Simulation summary

At the r2SCAN+rVV10 level, tetragonal NiMnI2 [P-4m2, no. 115] shows an energy of formation of -0.17 eV/atom.
According to r2SCAN meta-GGA, rhombohedral Ba2CoSbO6 [R-3m, no. 166] has a net moment of 0.00 μB/atom.
Experimentally, MnO2 (P42/mnm) has a volume of 9.25 Å³/atom (diffraction) and a formation enthalpy of -520 kJ/mol (298 K, Kubaschewski thermochemical tables). According to DFT-LDA, monoclinic manganese dioxide [P2/m, no. 10] (compare: structure) has a volume in LDA of 9.52 Å³ per atom, a formation energy in LDA of -1.861 eV per atom and a largest moment on an atom in LDA of 2.41 μB.
At the r2SCAN+U level, monoclinic nickel trifluoride [C2/c, no. 15] shows a net moment of 0.25 μB/atom.
According to DFT (PBE), tetragonal Cs3AuTe [P4/nmm, no. 129] has a net moment of 0.00 μB/atom.
Experimentally, PbWO4 (I41/a) has an optical gap of 4.2 eV (room-temperature reflectance maximum) and a density of 8.46 g/cm³ (given as specific gravity). At the r2SCANh level, scheelite-type PWO shows a computed least direct gap of 4.51 eV, a density of 8.40 g/cm³ and an energy above competing phases of -65 meV/atom.
At the r2SCAN+U level, tetragonal NiFeReO6 [P-42_1m, no. 113] shows a density of 6.94 g/cm³ and an energy above competing phases of 76 meV/atom.
As measured, Pb3O4 (red lead, P42/mbc) has a band gap of 2.14 eV. According to HSE06 hybrid DFT, Pb3O4 [Pnnm] has a computed band gap of 2.45 eV.
At the r2SCAN+rVV10 level, FeMoO4Cl [P4/nmm] shows a largest atomic moment of 3.80 μB, a magnetisation of 0.00 T and a lead of parallel spins over the best other order of -46 meV per magnetic atom.
At the r2SCAN meta-GGA level, CaBe2Ge2-type LaPt2Ge2 shows a net moment of 0.00 μB/atom.
As measured, Rb2SiF6 (Fm-3m) has a density of 3.332 g/cm³. According to r2SCAN meta-GGA, Rb2SiF6 [P-3m1] (no spin) has a density of 3.87 g/cm³ and a cohesive energy of 4.68 eV/atom.
At the DFT (PBE) level, monoclinic CrTi2O6 [C2/c, no. 15] shows a volume of 11.3 Å³/atom.
At the r2SCAN meta-GGA level, tetragonal TlMoO3 [P4mm, no. 99] shows a computed band gap of 0.32 eV.
At the r2SCAN meta-GGA level, cubic La4Ge3 [I-43d, no. 220] shows a computed band gap of 0.00 eV.
At the r2SCAN meta-GGA level, cubic PaUPt2 [F-43m, no. 216] shows a largest atomic moment of 2.03 μB, a magnetisation of 0.46 T, a size of the spin polarisation at Fermi level of 96 % and a lead of parallel spins over the best other order of 21 meV per magnetic atom.
At the r2SCAN meta-GGA level, tetragonal Tl2Cd2Te3 [P4_12_12, no. 92] shows a density of 6.94 g/cm³, an energy above competing phases of 50 meV/atom and a cohesive energy of 2.30 eV/atom.